Calculated properties

We ran rigid-ion Morse (force field) on Ba3ZrTi2O9 (space group P4/mmm) and found that its atomic volume is 14 Å³ per atom.

We ran SevenNet-l3i5 (machine-learned potential) on rhombohedral NiIrSi4 (space group R-3m, #166) (at p = 2.5 GPa) and found that its atomic volume is 14 Å³ per atom.

We ran PET-MAD-S 1.6 (machine-learned potential) on orthorhombic NbTaZr2N4 (space group Pmm2, #25) (biaxially strained by -1% in the (001) plane) and found that its atomic volume is 11 Å³ per atom.

We ran PBE on trigonal ordered W0.5Mo0.5N (space group P-3m1, #164) (biaxially strained by +1% in the (0001) plane) and found that its out-of-plane strain ε⊥ for the (0001) orientation is -0.633 %.

When tetragonal AlMn3 (space group I4/mmm, #139) is calculated with PBEsol, the magnetic moment per atom is 0.3 Bohr magnetons per atom.

When monoclinic AlGa7N6Sb2 (space group Pm, #6) is calculated with MACE-MPA-0 (machine-learned potential), the lowest ω_opt(Γ) (< 0 if imaginary) is 49.96 cm⁻¹.

When ZrTiN2 (space group R-3m) is calculated with PBEsol, the atomic volume is 11 Å³ per atom.

We ran PBEsol on a nanosheet of ordered GeS1.5Se0.5 and found that its mean distance to the closest neighbouring atom is 2.425 Å, its geometric thickness (center to center of the outermost atoms) is 2.925 Å, its a is 3.442 Å, its unit-cell parameter b is 5.951 Å and its average distance from the Ge site to its 6 nearest neighbors is 2.441 Å.

We ran LDA on Fe5Co3Pt2 (space group P4/mmm) (-3% biaxial strain in the (001) plane) and found that its magnetic moment per atom is 1.8 Bohr magnetons per atom.

We ran PBEsol on InAlBi2 (space group F-43m) (on the lattice of InAlSb2) and found that its calculated band gap is 0.0 eV.

We ran LAK on MoCoSi4 (space group R-3m) (at 1.5 GPa) and found that its density of electronic states g(E) within roughly 0.2 eV on either side of the Fermi level is 0.310 states/eV per atom.

We ran SevenNet-0 (machine-learned potential) on tetragonal RuTiPb2O6 (space group I4/m, #87) and found that its formation energy per atom is -1.7 eV atom⁻¹.

When monoclinic ordered WGe0.25Si1.75 (space group Pm, #6) (biaxially strained by +0.8% in the (001) plane) is calculated with PBE, the longest center-to-vertex distance in the Ge coordination polyhedron is 2.696 Å and the out-of-plane strain ε⊥ for the (001) orientation is -0.278 %.

When beta1-V2H (biaxially strained by +2% in the (001) plane) is calculated with PET-OMAD-S (machine-learned potential), the strain-induced change in total energy is 5.280 meV/atom and the half-trace of the in-plane stress tensor (compression negative) is 4.594 GPa.

We ran optB88-vdW on Mg2Zn2S3Se (space group Amm2) (-1% biaxial strain in the (100) plane) and found that its calculated minimum direct band gap is 2.266 eV.

We ran LDA on zinc-blende BP (biaxially strained by -2.4% in the (110) plane) and found that its calculated minimum direct band gap is 3.154 eV. Measurements on BP (F-43m) find a smallest direct gap of 4.25 eV (film, photo- and electroreflectance).

We ran PBE+U on monoclinic Cr2Ti4Sr3O15 (space group C2, #5) and found that its magnetic moment per atom is 0.2 Bohr magnetons per atom.

When monoclinic AlNiLa2O6 (space group C2/m, #12) is calculated with PBE, the average distance from the Ni site to its 6 nearest neighbors is 1.987 Å.

When zinc-blende BAs is calculated with WC, the formation energy per atom is 0.0 eV atom⁻¹.

We ran MACE-MPA-0 (machine-learned potential) on tetragonal VTiO4 (space group I-4m2, #119) (uniaxial strain ∥ [001]: -3.6%) and found that its strain-induced change in total energy is 5.193 meV/atom and its longitudinal stress in uniaxial tension (+) or compression (−) is -3.958 GPa.

We ran PBEsol on layered LiTiO2 (space group R-3m) (+1.6% uniaxial strain along [1-100], other dimensions held) and found that its Fermi-level density of states is 0.402 states/eV per atom, its ⟨vF⟩ is 4.262 10⁵ m/s, its strain-induced change in total energy is 2.097 meV/atom and its longitudinal stress in uniaxial tension (+) or compression (−) is 5.061 GPa.

We ran LDA on trigonal Pt2O (space group P-3m1, #164) and found that its calculated band gap is 0.0 eV.

When GeSiN2 (space group R3m) is calculated with PBE+D3(BJ), the atomic volume is 13 Å³ per atom.

When InS (space group P63/mmc) is calculated with r2SCAN, the calculated band gap is 1.2 eV. In experiments on InS (orthorhombic, Pnnm), the band gap is 2.11 eV (single crystal, 10 K, optical absorption).